At the HSEsol level, TiIrP (F4̄3m) shows a theoretical least direct gap of 2.41 eV, a theoretical band gap with spin-orbit coupling of 1.65 eV, a density of 9.66 g/cm³ and an energy above competing phases of 118 meV/atom. At the PET-MAD, harmonic, on a structure that the potential relaxed and DFT didn't level, InIrO (R3̄) shows a lowest optical phonon at Γ (negative if imaginary) by a learned potential of 8 cm⁻¹, a highest phonon at Γ without the LO shift by a learned potential of 619 cm⁻¹, a lowest phonon among the waves that double the cell (negative if imaginary) by a learned potential of 4 cm⁻¹, a most imaginary phonon (negative, or 0 if there is none) by a learned potential of 0 cm⁻¹, a top of the phonon spectrum by a learned potential of 619 cm⁻¹ and a mean phonon frequency by a learned potential of 232 cm⁻¹. According to G0W0 from r2SCAN, C14H6N6Se (P-1) has a theoretical excess of the least direct gap over the band gap by G0W0, before the exciton of 0.09 eV. According to r²SCAN, Zn₃TiO₅ (Pmn2₁) has an energy of formation of -2.18 eV per atom. According to r2SCAN+rVV10, Cu₃VO₆ (P1̄) has a volume of 10.5 Å³ per atom. At the r²SCAN level, PdAgGa₂ (P4₂/mnm) shows a density of 8.25 g/cm³, an energy above competing phases of 149 meV/atom, a cohesive energy of 3.36 eV/atom and a states at Fermi level of 0.38 per eV per atom. At the r²SCAN level, Ni₂VGe (P6₃/mmc) shows a largest atomic moment of 1.37 μB, a magnetisation of 0.00 T, a size of the spin polarisation at Fermi level of 0.00 % and a lead of parallel spins over the best other order of -55 meV per magnetic atom. According to r²SCAN, MnAlSi₂ (C2/m) (remark: the magnetic order is undecided) has a largest atomic moment of 2.00 μB, a magnetisation of 0.33 T, a size of the spin polarisation at Fermi level of 21 % and a lead of parallel spins over the best other order of 0.0 meV per magnetic atom. At the r2SCAN+rVV10 level, W₉Se₁₃S₁₇ (P1) shows a volume of 22.7 Å³ per atom. At the r2SCAN+rVV10 level, cobalt(II) sulfide (F4̄3m) shows a volume of 17.4 Å³ per atom. In the lab, CoS (P63/mmc) shows a volume of 12.66 Å³/atom (diffraction). At the r2SCAN+rVV10 level, CaPbO3 (Pnma) shows a theoretical least direct gap of 1.24 eV. According to r2SCAN+rVV10, MgBeTe₂ (Pna2₁) has a volume of 27.5 Å³ per atom. At the HSE level, SrCrN₂ (I4̄2d) shows a theoretical least direct gap of 0.14 eV. According to r2SCAN+U, TiVO4 (Cmmm) has a bulk modulus of 250 GPa. At the PET-OMat, harmonic, on a structure that the potential relaxed and DFT didn't level, SrLa₂MnO₆ (P2₁/c) shows a lowest optical phonon at Γ (negative if imaginary) by a learned potential of 50 cm⁻¹, a highest phonon at Γ without the LO shift by a learned potential of 599 cm⁻¹, a lowest phonon among the waves that double the cell (negative if imaginary) by a learned potential of 30 cm⁻¹, a most imaginary phonon (negative, or 0 if there is none) by a learned potential of 0 cm⁻¹, a top of the phonon spectrum by a learned potential of 599 cm⁻¹ and a mean phonon frequency by a learned potential of 288 cm⁻¹. According to r2SCAN+rVV10, K₂CuTiO₄ (P4̄n2) (remark: the magnetic order is undecided) has a net moment of 0.12 μB per atom.